In3Na5O4 in Pmm2 / TPSS / DOS within ~0.4 eV of E_F 0.132 states/eV per atom
galena (PbS) in Fm-3m, +2.4% uniaxial strain along [001], other dimensions held / PBEsol / lowest optical phonon frequency at Γ (imaginary shown as negative) -32.69 cm^-1
LuAlO₃ in R32, at the lattice parameters of ScAlO₃ / optB86b-vdW / hole conductivity effective mass (directional harmonic mean) 1.665 m₀
In₂PAs in P3m1, uniaxially strained by -1.5% along [0001] / PBEsol / mean ε_trans 0.349 %
K₂TaNbO₆ in Fm3̄m / PBE / mean atomic volume 13 Å3/atom
BaSrTi2O6 in P4/mmm, +0.5% uniaxial strain along [001] / rigid-ion Morse (force field) / ΔE vs. the undeformed cell 0.136 meV per atom / uniaxial stress (+ tensile, − compressive) 0.716 GPa
Li2HfMoO6 in R-3 / mBJ / hole conductivity effective mass (directional harmonic mean) 2.352 m₀
WSSe, ultrathin sheet, in-plane ε_xx = ε_yy = -1% / PET-OMat-S (machine-learned potential) / ΔE vs. the undeformed cell 2.993 meV per atom / mean in-plane 2D stress (positive = tensile) -1.608 N/m
CsSnI₂Br perovskite in P4/mmm, uniaxially strained by +1% along [100] / LDA (remark: doubtful: the gap is so narrow that the bands may be crossed or inverted) / calculated lowest direct band-gap energy E_dir 0.105 eV; vs measured: CsSnI2Br (alloy, Pm-3m): band gap 1.37 eV (film, optical absorption onset)
VFe₂Al in Fm3̄m / LDA (remark: without LO-TO splitting) / highest phonon wavenumber at q = 0 (without LO–TO splitting) 398 cm^-1
Pb2ZrSnO6 in Fm-3m / PBEsol / CBM effective mass 0.27 m₀
InGaO₃ in C2/m / HSE06@PBE / calculated band-gap energy 3.1 eV; vs measured: band gap 3.3 eV (β-Ga2O3 type, approximate)
Ga₃Al₂N₅ in I4̄m2 / PET-OMat-S (machine-learned potential) / formation energy from the elements -0.9 eV atom⁻¹
Ti6CN5 in C2/m, -3% biaxial strain in the (001) plane / PBE / longest center-to-vertex distance in the N coordination polyhedron 2.172 Å / (001) out-of-plane strain 1.824 %
HfTi3C3N in R3m, -1% biaxial strain in the (0001) plane / LAK / DOS within ~0.2 eV of E_F 0.160 states/eV per atom
BaMnSb₂ in I4̄m2, pressure: 8 GPa / PBEsol / maximum local spin moment 3.361 Bohr magnetons; vs measured: BaMnSb2 (I4/mmm): ordered moment 3.95 μB (for Mn, at 4 K, by neutron diffraction, on a single crystal)
Li₂NiW₂O₈ in P1̄ / r2SCAN / maximum local spin moment 1.690 Bohr magnetons; vs measured: ordered moment 1.8 μB (triclinic, for Ni, 1.5 K, neutron powder diffraction)
Co₃Ge₂ in P6̄m2 / LDA (remark: doubtful: it includes the strain energy of another functional's geometry) / formation energy from the elements -0.2 eV atom⁻¹
HfZrSe₃Te in P3m1, under biaxial strain of -0.5% in the (0001) plane / rev-vdW-DF2 / calculated band-gap energy 0.0 eV
GaB₅N₄P₂ in Cm / PBE+D3(BJ) / mean atomic volume 12 Å3/atom
Ge3Si2C in P3m1, -1% biaxial strain in the (0001) plane / SCAN / DOS within ~0.2 eV of E_F 0.077 states/eV per atom
ferroelectric orthorhombic ZrO₂ / rigid-ion Morse (force field) / mean atomic volume 11 Å3/atom; vs measured: volume 11.28 Å³/atom (diffraction)
LiSbS₂ in P4/mmm / r2SCAN / mean atomic volume 20 Å3/atom
CdSc₂S₄ thiospinel / SCAN / hole conductivity effective mass (directional harmonic mean) 0.476 m₀